When monoclinic CH₆N₄O₄ (space group P2₁/c, monoclinic) (at 2 GPa) is calculated with HSE06+D3, the calculated smallest direct gap is 3.679 eV.

We ran HSE06+D3(BJ) on tetragonal KCuBi₂O₂S₂ (space group P4̄m2, tetragonal) and found that its calculated smallest direct gap is 2.111 eV.

We ran evGW@r²SCAN on orthorhombic BT2 (space group Pnma, orthorhombic) (+1.5% biaxial strain in the (100) plane) and found that its calculated smallest direct gap is 5.762 eV.

When rhombohedral Cd₇STe₆ (space group R3m, rhombohedral) (-0.5% biaxial strain in the (0001) plane) is calculated with HSE06, the calculated smallest direct gap is 1.201 eV, the energy relative to the unstrained cell is 0.539 meV/atom and the mean in-plane stress, positive in tension is -0.382 GPa.

We ran r2SCAN on monoclinic Ag₂HgSiS₃Te (space group Cm, monoclinic) (+2% biaxial strain in the (010) plane) and found that its calculated smallest direct gap is 0.638 eV.

We ran B1WC on orthorhombic Cs₃KRb₂O₆ (space group Imm2, orthorhombic) and found that its calculated smallest direct gap is 3.327 eV.

When C7H5BrSe2 (space group P21) is calculated with r²SCAN+D3(BJ), the calculated smallest direct gap is 1.423 eV.

We ran TPSS on orthorhombic Mg₃OSe₂ (space group Immm, orthorhombic) and found that its calculated smallest direct gap is 1.311 eV.

When TlPbI3 (Cmcm) is measured, the band gap is 2.25 eV (single crystal). We ran GW (G0W0 from r²SCAN) on orthorhombic thallium lead triiodide (space group Pnma, orthorhombic) and found that its calculated smallest direct gap is 3.441 eV.

When triclinic C₃H₅NTe₂ (space group P1̄, triclinic) (at 4 GPa) is calculated with HSE06+D3, the calculated smallest direct gap is 2.026 eV.

We ran PBEsol0 on orthorhombic InSbTe₃ (space group Cmc2₁, orthorhombic) and found that its calculated smallest direct gap is 1.685 eV.

When C7H6ClN3O4S2 (space group P1) (+0.5% biaxial strain in the (001) plane) is calculated with HSE06+D3, the calculated smallest direct gap is 4.628 eV.

Experimentally, unstrained TiO2 (anatase, I41/amd) has a smallest direct gap of 3.5 eV and a hole mass of 0.8 m_e. When anatase TiO2 (space group I41/amd) (+1.12% shear strain between [001] and [100]) is calculated with HSE06, the calculated smallest direct gap is 4.022 eV, the hole mass (harmonic mean over directions) is 1.414 m_e, the energy relative to the unstrained cell is 0.233 meV/atom and the shear stress is 0.583 GPa.

When monoclinic ZrPt₂Se₅Te (space group Cm, monoclinic) is calculated with r²SCANh, the calculated smallest direct gap is 1.092 eV.

We ran HSE06 on trigonal Pb₄TaNbO₉ (space group P3c1, trigonal) and found that its calculated smallest direct gap is 3.362 eV.

We ran B3LYP on orthorhombic Li₃Sc₃Pd₂PtSi₃ (space group Imm2, orthorhombic) and found that its calculated smallest direct gap is 1.733 eV.